| Formula | Symmetry | Case | measured | Functional | Remark | Mean atomic volume [Å^3/atom] |
|---|---|---|---|---|---|---|
| rutile tin dioxide | - | - | volume = 11.92 Å³/atom (diffraction) | optB88-vdW | - | 13 |
| magnesium silicide | Fm-3m, No. 225 | at p = 1.5 GPa | Mg2Si (Fm-3m) at ambient pressure: volume = 21.34 Å³/atom (diffraction) | PET-MAD-S 1.6 (machine-learned potential) | - | 21 |
| InZnAg2 | I-4m2, No. 119 | - | - | r²SCAN | - | 18 |
| Sn2Cu2As3Sb | C2, No. 5 | - | - | GGA-PBEsol | - | 25 |
| AlGa2Sr2 | Immm, No. 71 | - | - | MACE-MPA-0 (machine-learned potential) | doubtful: it relaxed to a cell whose proportions differ from the given one's by over 8% | 28 |
| ZrHfS4 | P2/m, No. 10 | under uniaxial strain of -1% in the [010] direction | - | r²SCAN+D3(BJ) | - | 23 |
| Al3InSc2N6 | Pm, No. 6 | - | - | HSE06 | - | 10 |
| Ni2PtCoFe2 | P4mm, No. 99 | - | - | PET-OMat-S (machine-learned potential) | - | 12 |
| Ta2SiP | P4mm | - | - | GGA-PBEsol | - | 15 |
| Ni2RuW | I4/mmm, No. 139 | - | - | GGA-PBEsol | - | 12 |
| BaMgO2 | P3121 | - | - | rigid-ion Morse (force field) | - | 17 |
| AlAg | P42/mmc, No. 131 | - | AlAg (R-3m): volume = 17.18 Å³/atom (diffraction) | r²SCAN | - | 16 |
| Cu2CdSnTe4 | I-42m | - | - | r²SCANh | - | 30 |
| W2Ca3P6 | I4/mmm, No. 139 | - | - | GGA-PBEsol | - | 22 |
| BiSnCu | F-43m, No. 216 | at p = 3 GPa | - | GAM | - | 25 |
| Ga3RuMg2 | R-3m, No. 166 | biaxial ε_∥ = -2%, (0001) plane | - | r²SCAN+D3(BJ)+SOC | - | 16 |